Computed values

Mn₂CoNi (Pmmm) was studied in LDA (remark: not the ground state), where its DOS near EF (about ±0.2 eV) equals 1.692 states/eV per atom and its largest local spin magnetic moment μ_spin equals 0.000 μB.

TaZn₂ (Fd3̄m) (lattice parameters set to HfZn₂ values) was studied in PBEsol, where its DOS near EF (about ±0.2 eV) equals 0.456 states/eV per atom.

VMnZn6 (P4/mmm) (-0.8% biaxial strain in the (001) plane) was studied in LDA, where its DOS near EF (about ±0.2 eV) equals 0.414 states/eV per atom, its near-EF spin polarization equals 6.55 %, its largest local spin magnetic moment μ_spin equals 1.990 μB, its strain energy Es equals 1.115 meV/atom and its average in-plane stress (tensile positive) equals -1.528 GPa.

Within r2SCAN, VTa₂NbN₄ (P3m1) (at 3 gigapascals) is found to have a DOS near EF (about ±0.2 eV) of 0.309 states/eV per atom.

Within PBE, CuPbAlAs2 (Pmmm) is found to have a DOS near EF (about ±0.2 eV) of 0.355 states/eV per atom.

Within PBE, SnSi₃C₂Ge₂ (P3m1) is found to have a DOS near EF (about ±0.2 eV) of 0.084 states/eV per atom.

CoNi₃GeSi₃ (Pm) (lattice parameters set to PdNi₃GeSi₃ values) was studied in PBEsol, where its DOS near EF (about ±0.2 eV) equals 0.320 states/eV per atom.

Within PBEsol, Fe₃Sn (P6₃/mmc) (NM calculation) is found to have a DOS near EF (about ±0.2 eV) of 2.958 states/eV per atom and a ΔE relative to the FM-initialized calculation of 371.2 meV per Fe atom.

CoNiAl (F4̄3m) was studied in LAK, where its DOS near EF (about ±0.2 eV) equals 1.147 states/eV per atom, its mean Fermi velocity ⟨vF⟩ equals 2.840 10⁵ m/s, its near-EF spin polarization equals -66.22 % and its largest local spin magnetic moment μ_spin equals 2.035 μB.

Within PBE, cubic Laves phase NbCo₂ ((110) in-plane biaxial strain of -2.25%) is found to have a DOS near EF (about ±0.2 eV) of 1.569 states/eV per atom, a strain energy Es of 18.85 meV/atom and an average in-plane stress (tensile positive) of -10.71 GPa.

PtCoAl₄ (P4/mmm) was studied in LDA, where its DOS near EF (about ±0.2 eV) equals 0.470 states/eV per atom.

LuIn2Ga (P4/mmm) (-0.8% uniaxial strain along [100]) was studied in RPBE, where its DOS near EF (about ±0.2 eV) equals 0.406 states/eV per atom, its mean Fermi velocity ⟨vF⟩ equals 7.612 10⁵ m/s and its σ_uniaxial (tensile > 0) equals -0.495 GPa.

VNbAl₆ (C2/m) (at 8 gigapascals) was studied in PBEsol (remark: doubtful), where its DOS near EF (about ±0.2 eV) equals 0.156 states/eV per atom.

Within PBE+D3(BJ), elemental selenium (Pm3̄m) is found to have a DOS near EF (about ±0.2 eV) of 0.476 states/eV per atom and a structural energy difference relative to the P3121 form of 104.0 meV/atom.

SrZrAs2 (R-3m) was studied in PBE, where its DOS near EF (about ±0.2 eV) equals 0.157 states/eV per atom and its mean Fermi velocity ⟨vF⟩ equals 5.588 10⁵ m/s.

bcc cobalt metal was studied in r2SCAN, where its DOS near EF (about ±0.2 eV) equals 0.950 states/eV per atom, its mean Fermi velocity ⟨vF⟩ equals 4.955 10⁵ m/s, its near-EF spin polarization equals -71.77 % and its largest local spin magnetic moment μ_spin equals 1.982 μB. In experiments on Co (Im-3m), the ordered moment is 1.7 μB (film, for Co).

Within r2SCAN, Ni₃In₂Sb₂ (C2/m) ((001) in-plane biaxial strain of +3%) is found to have a DOS near EF (about ±0.2 eV) of 0.337 states/eV per atom, a strain energy Es of 13.78 meV/atom and an average in-plane stress (tensile positive) of 4.233 GPa.

Ag₂Cu₃InSn₂ (Pm) was studied in r2SCAN, where its DOS near EF (about ±0.2 eV) equals 0.317 states/eV per atom.

Within PBE, TaVC (P3m1) is found to have a DOS near EF (about ±0.2 eV) of 0.385 states/eV per atom and a mean Fermi velocity ⟨vF⟩ of 2.576 10⁵ m/s.

Sc₂TaVAl₂As₂ (Pm) was studied in r2SCAN, where its DOS near EF (about ±0.2 eV) equals 0.302 states/eV per atom.

Within r2SCAN, SrPd₂As₂ (I4/mmm) is found to have a DOS near EF (about ±0.2 eV) of 0.380 states/eV per atom.

Within PW91, NbSiC2 (P3m1) is found to have a DOS near EF (about ±0.2 eV) of 0.227 states/eV per atom.

PdPt₂NiSi₄ (Pm) (at 8 gigapascals) was studied in r2SCAN, where its DOS near EF (about ±0.2 eV) equals 0.246 states/eV per atom.

Y₂AuCuSb₄ (P4̄m2) ((001) in-plane biaxial strain of +2%) was studied in PBEsol, where its DOS near EF (about ±0.2 eV) equals 0.319 states/eV per atom, its strain energy Es equals 5.620 meV/atom and its average in-plane stress (tensile positive) equals 2.061 GPa.